Computed values

Within r²SCAN+rVV10, ordered Mg0.25Hg0.25Cd0.5Se [I-42m] is found to have a bulk modulus K of 53 GPa.
Fe2P-type Pt2Ge [P-62m] was studied in r²SCAN, where its bulk modulus K equals 191 GPa.
CaIn2Bi [P4mm] was studied in r²SCAN+rVV10, where its bulk modulus K equals 33 GPa.
ScMoO2 [C2/c] was studied in r²SCAN+U, where its bulk modulus K equals 141 GPa.
HgCd2 [I4/mmm] was studied in GGA-PBEsol, where its bulk modulus K equals 57 GPa.
Within r²SCAN, berthierite (FeSb2S4) [Pnma] is found to have a bulk modulus K of 33 GPa. Experiment gives it a bulk modulus of 37.2 GPa (single crystal, 295 K, single-crystal X-ray diffraction to 8 GPa).
LiBiSi2O6 [C2/c] was studied in r²SCAN, where its bulk modulus K equals 78 GPa.
Within r²SCAN, ZrTa2C2 [Immm] is found to have a bulk modulus K of 218 GPa.
Within r²SCAN+U, MgMo2O4 [Fd-3m] is found to have a bulk modulus K of 158 GPa.
Within r²SCAN, Y5Zr3N8 [R-3m] is found to have a bulk modulus K of 204 GPa.
Li2Pd2Si [Fddd] was studied in r²SCAN+rVV10, where its bulk modulus K equals 112 GPa.
Hg2GeTe4 [I-4] was studied in r²SCAN+D4, where its bulk modulus K equals 31 GPa.
Hf3GaN [Cmcm] was studied in r²SCAN, where its bulk modulus K equals 170 GPa.
Ca6Cr2N6H [R-3] was studied in r²SCAN, where its bulk modulus K equals 95 GPa.
Rh2Ge [Pnma] was studied in r²SCAN, where its bulk modulus K equals 222 GPa.
Within r²SCAN+rVV10, Tl2Cu2ZrTe4 [C222] is found to have a bulk modulus K of 33 GPa.